Calculated properties

PBEsol+D3(BJ) run on C4LaSi4 [P-6m2, No. 187] finished: V/N = 17.6 Å³ per atom
SG4 run on KVSe2 [P63/mmc] (remark: doubtful) finished: ⟨ε∞⟩ = 14.73, direction-averaged n(0) = 3.838
SevenNet-l3i5 (machine-learned potential) run on As2Ca3Cr2O5Sc2 [I4/mmm, No. 139] finished: V/N = 16.3 Å³ per atom
r2SCAN run on BiTaO4 [Cmc21] finished: enthalpy of formation = -2.44 eV per atom
HSE06 run on BaCaMg4P4 [Cmme, No. 67] finished: calculated direct band gap = 1.508 eV
PBEsol run on Al4CuIr3 [I4/mmm, No. 139], I4/mmm order with 42% unlike pairs finished: density of electronic states g(E) within roughly 0.4 eV on either side of the Fermi level = 0.278 states/eV per atom, configurational energy (P4/mmm ordering taken as zero) = 7.125 meV/atom
PBEsol run on Al6Ba4O12Se [I-43m, No. 217] finished: minimum optical phonon frequency ω_min at the Γ point (imaginary modes negative) = 78.07 cm-1, ⟨ε∞⟩ = 3.106, direction-averaged n(0) = 1.762, optical anisotropy Δn (ne − no) = 0.000
HSE06 run on Fe2O6Sr [P-31m, No. 162] (remark: not the ground state) finished: calculated Eg = 2.37 eV
r2SCAN run on CuNb4RuW2 [R-3m, No. 166] finished: calculated Eg = 0.00 eV
LDA run on divanadium carbide [P-3m1, No. 164] (remark: doubtful: it includes the strain energy of another functional's geometry) finished: enthalpy of formation = -0.53 eV per atom [expt.: V2C (phase not stated): formation enthalpy = -147.5 kJ/mol (298 K)]
r2SCAN run on Pb7SSe4Te2 [R-3m, No. 166], +1.6% uniaxial strain along [11-20] finished: mh* (harmonic average over directions) = 0.141 m0, total energy per atom referenced to zero strain = 1.307 meV/atom, uniaxial stress (+ tensile, − compressive) = 0.879 GPa
PBEsol run on CoLa [P63/mmc, No. 194], -0.5% biaxial strain in the (0001) plane finished: strain along the (0001) plane normal = 0.372 %
N12-SX run on GeInTe3 [P-31m, No. 162], -0.5% biaxial strain in the (0001) plane finished: calculated Eg = 0.98 eV
r2SCAN run on titanium disulfide, isolated sheet finished: mean nearest-neighbour distance = 2.424 angstrom, height difference Δz between the highest and lowest atoms = 2.805 angstrom, cell parameter a = 3.425 angstrom, mean distance between the titanium site and the 6 closest atoms = 2.424 angstrom
LDA run on GeSi5 [P2/c, No. 13] finished: calculated direct band gap = 0.394 eV
PBEsol run on ZrTiTa2Hf4Ge4 [Pmm2] finished: density of electronic states g(E) within roughly 0.4 eV on either side of the Fermi level = 0.671 states/eV per atom
PBEsol run on MgO2Zn [C2/m, No. 12], at 8 GPa finished: electron effective mass = 0.28 m0
r2SCAN+rVV10 run on Co2PdAl4 [Imm2] finished: density of electronic states g(E) within roughly 0.2 eV on either side of the Fermi level = 0.480 states/eV per atom
r2SCAN run on MgFe2B2 [I4/mmm] (remark: not the ground state; doubtful) finished: VRH shear modulus G = 83.82 GPa, Hill Young's modulus EH = 217.7 GPa, C11 = 239.8 GPa, C12 = 200.2 GPa, C13 = 96.65 GPa, C33 = 356.3 GPa
SevenNet-0 (machine-learned potential) run on In3Ru2Ti3 [P-62m, No. 189] finished: enthalpy of formation = -0.39 eV per atom
PET-OMat-S (machine-learned potential) run on Ca2O6RhRu [C2/m, No. 12] finished: V/N = 11.4 Å³ per atom
RPA@r2SCAN run on SbTe [Fm-3m, No. 225] finished: enthalpy of formation = 0.08 eV per atom
HSE06 run on AlK3P2 [C2/c, No. 15] finished: V/N = 37.6 Å³ per atom [expt.: AlK3P2 (P-1): volume = 29.67 Å³/atom (diffraction)]
r2SCAN+D3(BJ) run on Pt5S3Se6Te [P3m1, No. 156], +0.75% biaxial strain in the (0001) plane finished: density of electronic states g(E) within roughly 0.4 eV on either side of the Fermi level = 0.248 states/eV per atom, total energy per atom referenced to zero strain = 1.292 meV/atom, mean in-plane stress (negative in compression) = 1.318 GPa
LDA run on Y4SnPTe2 [Imma], C2/m order with 62% unlike pairs (remark: doubtful: it includes the strain energy of another functional's geometry) finished: energy difference ΔE with respect to the P2/m arrangement having 46% dissimilar-atom pairs = 70.43 meV/atom
vdW-DF-cx run on Al6NbTi [Cmme, No. 67], at 8 GPa finished: density of electronic states g(E) within roughly 0.4 eV on either side of the Fermi level = 0.298 states/eV per atom
r2SCAN run on Mg2BeCd3Te6 [P3m1] finished: V/N = 32.7 Å³ per atom
r2SCAN+D3(BJ) run on ZrTaVMoS8 [Pmm2] finished: calculated Eg = 0.00 eV
OFR2 run on GaMnPdRh [F-43m, No. 216] finished: density of electronic states g(E) within roughly 0.2 eV on either side of the Fermi level = 0.547 states/eV per atom, mean Fermi velocity ⟨vF⟩ = 4.392 10⁵ m/s, spin polarization around the Fermi energy = -22.37 %, highest spin magnetic moment among all atomic sites = 3.803 μB
HSE06 run on O8Ta2TiZr [P2/m, No. 10], at 7.5 GPa finished: magnetization M = 0.17 μB per atom
PBEsol run on Pb3SSeTe [C2/m, No. 12], +2.4% biaxial strain in the (100) plane, other dimensions held finished: total energy per atom referenced to zero strain = 11.11 meV/atom, mean in-plane stress (negative in compression) = 2.412 GPa
SevenNet-l3i5 (machine-learned potential) run on AsFeP [P2/m, No. 10] finished: incompressibility = 162 GPa